compound & space group & system & functional & result & experiment \\
\hline
spinel ZnIn2O4 & Fd-3m & - & HSE06 hybrid DFT & calculated lowest direct bandgap 2.97 eV & - \\
W2ZrO8 & C2/m & - & HSE06 hybrid DFT & calculated energy band gap 4.68 eV & W2ZrO8 (P213): band gap 4.0 eV \\
Zn2Rh3Sr & P6/mmm & V_Zn^× & r2SCAN meta-GGA & total magnetic moment change ΔM upon vacancy formation 4.31 μB & - \\
Ti6AuSn & Pm-3 & (221) surface & r2SCAN meta-GGA & specific surface energy 2.01 J/m² & - \\